Simulation summary

[DFT (r2SCAN)] GaAl2As3 in P3m1, +2% (11-20) biaxial strain: theoretical band gap E_g = 1.3 eV
[PET-OMat-S (machine-learned potential)] rosiaite-type SrSb2O6, -1.2% (0001) biaxial strain: cell volume per atom = 15 Å3/atom [experimental value: unstrained SrSb2O6 (P-31m): volume 14.35 Å³/atom (294 K, diffraction)]
[DFT (PBE)] HfZrNb2Se8 in P2/m: formation energy from the elements = -0.7 eV per atom
[DFT (LDA)] InAlO3 in R3m, +1.6% uniaxial strain along [0001]: cell volume per atom = 11 Å3/atom
[PW91] CoPtNi in P3m1 (remark: doubtful: it includes the strain energy of another functional's geometry): formation energy from the elements = 0.0 eV per atom
[DFT (PBE)] orthorhombic PtSi in Pnma, -3.6% (001) biaxial strain (remark: doubtful: the k-mesh, or the interpolation on it, may be too coarse): density of states within about 0.2 eV of the Fermi energy = 0.245 states/eV per atom
[PBE+D3(BJ)] AlB3P4 in P-6m2: average electron effective mass = 0.31 m_e
[DFT (PBEsol)] V4S7Se in R3m: magnetization M = 0.2 μB/atom